DFT results

ordered GaAs$_{0.2}$Sb$_{0.8}$ (I$\bar{4}$, no. 82), (100) face, 19.0 Å slab by HSE06@PBE => VBM depth below vacuum 5.02 eV
monoclinic Li$_{2}$SO$_{4}$ by DFT (PBE) => formation energy -1.81 eV atom⁻¹; vs lab value: formation enthalpy = -1434.4 kJ/mol (298 K)
BaSrPI (R3m, no. 160), (11$\bar{2}$0) face, 4.6 Å slab by DFT-LDA (remark: doubtful: it includes the strain energy of another functional's geometry) => γ$_{surf}$ 0.57 J/m²
alpha-quartz SiO2 (P3221), (0001) surface, 9.1 Å film by r2SCAN meta-GGA => VBM depth below vacuum 8.74 eV; vs lab value: SiO2 (amorphous): ionisation energy = 9.4 eV
WMoN (I4$_{1}$md, no. 109), (110) face, 6.0 Å slab by DFT (PBEsol) => γ$_{surf}$ 3.05 J/m²
WMoGe2Si2 (P4mm), (110) surface, 7.0 Å film by DFT (PBE) => γ$_{surf}$ 1.90 J/m²
RbCeOSe (Pmm2, no. 25), at a (001) biaxial strain of +1.2%, indices referred to the ordered structure's axes by DFT (PBEsol) => unit cell dimension a 4.001 Å, b-axis lattice constant 5.483 Å, c-axis lattice parameter 5.587 Å
EuFe2As2 (I4/mmm), (101) surface, 7.4 Å film by DFT (PBEsol) => D(E) averaged from about 0.2 eV below to about 0.2 eV above E$_{F}$ 1.590 states/eV per atom, spin polarization near E$_{F}$ 29.02 %, highest spin moment of any atom 6.644 μB
LiZnP, (110) film, about 14 Å thick, with In for the outermost Li by HSE06@PBE => calculated minimum direct band gap 1.444 eV
CdZnGe$_{2}$O$_{6}$ (R3, no. 146), neutral cadmium on the zinc site, 40-atom host supercell, chemical potentials taken from the elemental phases by DFT (PBE) => energy of formation 0.65 eV
wurtzite GaN (P63mc), (10-10) surface, 8.4 Å film by PBE+D3 => E$_{vac}$ − E$_{CBM}$ 3.99 eV; vs lab value: electron affinity = 4.06 eV ((10-10) face, scanning tunnelling spectroscopy in vacuum)
ordered In$_{0.5}$Ga$_{0.5}$N (P3m1, no. 156), (11$\bar{2}$0) face, 6.7 Å slab by DFT (PBEsol) => VBM depth below vacuum 5.54 eV
WMo$_{2}$ (Fmmm, no. 69) by DFT (PBEsol) => cell volume per atom 15.5 Å3/atom
La$_{3}$LuO$_{6}$ (P3m1, no. 156), (11$\bar{2}$0) face, 7.7 Å slab by DFT (PBE) => E$_{vac}$ − E$_{CBM}$ 1.33 eV
Pd$_{4}$Au$_{3}$Ag$_{2}$In$_{3}$ (Imm2, no. 44), mercury-for-indium substitution (next to 3 Ag, 4 Au and 5 Pd), 11.1% Hg doping by r2SCAN meta-GGA => D(E) averaged from about 0.4 eV below to about 0.4 eV above E$_{F}$ 0.317 states/eV per atom
TiWC2 (R-3m), (11-20) surface, 6.0 Å film by r2SCAN+rVV10 => WF 4.25 eV